Calculated properties

Ba2TiSnO6 in P4/mmm, at p = 6 GPa
functional: PBE0
computed minimum vertical band gap: 4.284 eV

MgZrO3 in P4mm
functional: r²SCANh
computed minimum vertical band gap: 3.766 eV

ScCu2AlO4 in C2/m, +1.5% (001) biaxial strain
functional: PBEsol
computed minimum vertical band gap: 1.946 eV

ordered Sc0.5Ga0.5N in P3m1, in the unit cell of InGaN2
functional: HSE06
computed minimum vertical band gap: 2.818 eV

ordered In0.5Ga0.5N in P3m1, -1% [0001] uniaxial strain
functional: HSE06@PBE
computed minimum vertical band gap: 1.343 eV
experiment: In0.5Ga0.5N (alloy, wurtzite, P63mc): band gap = 1.75 eV (film, 295 K, optical absorption)

zinc-blende AlN, +1.6% [111] uniaxial strain
functional: SCAN
computed minimum vertical band gap: 4.671 eV
experiment: AlN (F-43m): smallest direct gap = 5.93 eV (film, spectroscopic ellipsometry)

AlB3N4 in Pm
functional: PBE0@PBE
computed minimum vertical band gap: 5.710 eV

Sn2SSe in R-3m
functional: LAK
remark: doubtful: the gap is so narrow that the bands may be crossed or inverted
computed minimum vertical band gap: 0.106 eV